{"compound": "Mn2O6SnTi", "space_group": "R3", "method": "MACE-MPA-0 (machine-learned potential)", "volume [Å³/atom]": 11.9}
{"compound": "N2TaV", "space_group": "Pmm2", "method": "PBEsol", "volume [Å³/atom]": 9.6}
{"compound": "Au3NbSe4", "space_group": "P-43m", "method": "r2SCAN", "volume [Å³/atom]": 27.8}
{"compound": "BaSnS2", "space_group": "P21/c", "system": "-1% uniaxial strain along [010]", "experiment": "unstrained BaSnS2 (P21/c): volume = 28.57 Å³/atom (diffraction)", "method": "r2SCAN", "volume [Å³/atom]": 29.5}
{"compound": "LiPd2Sn2", "space_group": "P4/nmm", "method": "PBEsol", "volume [Å³/atom]": 21.1}
{"compound": "ordered TaSi0.5Ge0.5", "space_group": "Pmmm", "method": "PBEsol", "volume [Å³/atom]": 15.9}
{"compound": "Br6Cs2HgPb", "space_group": "P4/mmm", "method": "PBEsol", "volume [Å³/atom]": 37.3}
{"compound": "ordered Sn0.5Ge0.5", "space_group": "F-43m", "method": "PET-MAD-S 1.6 (machine-learned potential)", "volume [Å³/atom]": 29.1}